Simulation summary

[r2SCAN meta-GGA] Y2RuO5 (space group Pnma): largest atomic magnetic moment = 1.01 μB, magnetization = 0.00 T, E(lowest non-FM order) − E(FM) = -2 meV per magnetic atom
[r²SCAN+rVV10] hexagonal GaNi3P3 (space group P6_3/mmc): formation energy per atom = -0.2 eV per atom
[r2SCAN meta-GGA] hexagonal Ge5Mn6SiTa3Ti3 (space group P-62m): modulus of elasticity in shear = 90 GPa, Young's modulus = 223 GPa
[r2SCAN meta-GGA] rhombohedral Ba2HfIrO6 (space group R-3m) (remark: the magnetic order is undecided): largest atomic magnetic moment = 0.14 μB, magnetization = 0.03 T, absolute value of the spin polarization at E_F = 60 %, E(lowest non-FM order) − E(FM) = 3 meV per magnetic atom
[r²SCAN+rVV10] rhombohedral Br32Cd17 (space group R-3m): formation energy per atom = -1.0 eV per atom
[r²SCAN+rVV10] VCu2Bi (space group P4/mmm): formation energy per atom = 0.1 eV per atom
[r2SCAN meta-GGA] triclinic Co2K2O9Si2 (space group P-1): magnetic moment per atom = 0.0 μ_B/atom
[SCAN] trigonal BaMg2Sb2 (space group P-3m1): formation energy per atom = -0.9 eV per atom
[r²SCAN+U] TiV2O6 (space group Pmn21): compression modulus = 204 GPa
[HSE06 hybrid DFT] orthorhombic BrCl3Re (space group Pbca): theoretical VBM–CBM gap = 2.3 eV
[r2SCAN meta-GGA] cubic Mg3N2 (space group Pn-3m), spin-paired calculation: formation energy per atom = -0.5 eV per atom; vs observed: Mg3N2 (cubic, Ia-3): formation enthalpy = -461 kJ/mol
[r²SCAN+U] rhombohedral Ba8Mn3O24Os4W (space group R-3m): modulus of elasticity in shear = 57 GPa, Young's modulus = 148 GPa
[r2SCAN meta-GGA] rutile-type O2Zr: cell volume per atom = 13 A^3/atom; vs observed: O2Zr (P21/c): volume = 11.88 Å³/atom (diffraction)
[r²SCAN+rVV10] monoclinic Ag4As3Zr (space group Pm): cell volume per atom = 18 A^3/atom
[r2SCAN meta-GGA] orthorhombic N5ScSi3 (space group Pnma): cell volume per atom = 12 A^3/atom
[r2SCAN meta-GGA] cubic antiperovskite AuORb3: modulus of elasticity in shear = 10.4 GPa, Young's modulus = 26.2 GPa
[HSE06 hybrid DFT] B2S3 (space group I213): theoretical min. direct gap = 3.71 eV
[r²SCAN+rVV10] VSe5 (space group C2221): crystal density = 4.93 g/cc, cohesive energy = 3.41 eV per atom
[r²SCAN+rVV10] triclinic BiLaO10Y4 (space group P-1), spin-paired calculation: cell volume per atom = 14 A^3/atom
[r²SCAN+rVV10] Ag2MnSe3S (space group P21/m): theoretical VBM–CBM gap = 0.0 eV
[r2SCAN meta-GGA] Sr4Ru2TeO12 (space group C2/m): compression modulus = 118 GPa
[r2SCAN meta-GGA] rhombohedral AgO3Te (space group R3), (0001) facet (remark: perhaps lowered by a distortion): surface energy per unit area = 0.3 J/m2
[r2SCAN meta-GGA] tetragonal Mg3NbO5 (space group I4mm): largest atomic magnetic moment = 0.36 μB, magnetization = 0.00 T, E(lowest non-FM order) − E(FM) = -14 meV per magnetic atom
[r²SCAN+rVV10] Bi2Sb2TeSe5 (space group P-1): crystal density = 6.46 g/cc, cohesive energy = 2.98 eV per atom
[r2SCAN meta-GGA] triclinic LaO6Sr2Ta (space group P1): modulus of elasticity in shear = 58 GPa, Young's modulus = 151 GPa
[r²SCAN+DMFT at 600 K with a fixed double counting, paramagnetic] tetragonal Ti4CrFeC4H2 (space group P4mm), double counting: fixed, bands: r2scan, kelvin: 600: paramagnetic DMFT band gap = 0.0 eV
[r2SCAN meta-GGA] triclinic C21N (space group P-1): cell volume per atom = 9 A^3/atom
[r²SCAN+rVV10] Mg2CoSe3 (space group R-3m) (remark: the magnetic order is undecided): magnetic moment per atom = 0.0 μ_B/atom
[r²SCAN+DMFT at 600 K] monoclinic K3Mo2Nb2O12Sr (space group C2/c), double counting: following, bands: r2scan, kelvin: 600: relative DMFT spectral weight of the magnetic ions at the poorer gap edge (taken as 0 for no gap or a gap set by a wide band) = 0.00 %
[r²SCAN+U] NaCu2O2 (space group C2/m): magnitude of the spin-spiral wave vector q = 218 ° per nm, modulation period of the spiral spin structure = 17 Å, deviation from collinearity of the nearest mutually rotated spins in the spin spiral = 64 °
[r2SCAN meta-GGA] cubic N2OSr4 (space group Fd-3m): theoretical min. direct gap = 0.79 eV
[r²SCAN+rVV10] Mn3In2Ga2Al2Te12 (space group Pmm2): largest atomic magnetic moment = 4.32 μB, magnetization = 0.00 T, E(lowest non-FM order) − E(FM) = -90 meV per magnetic atom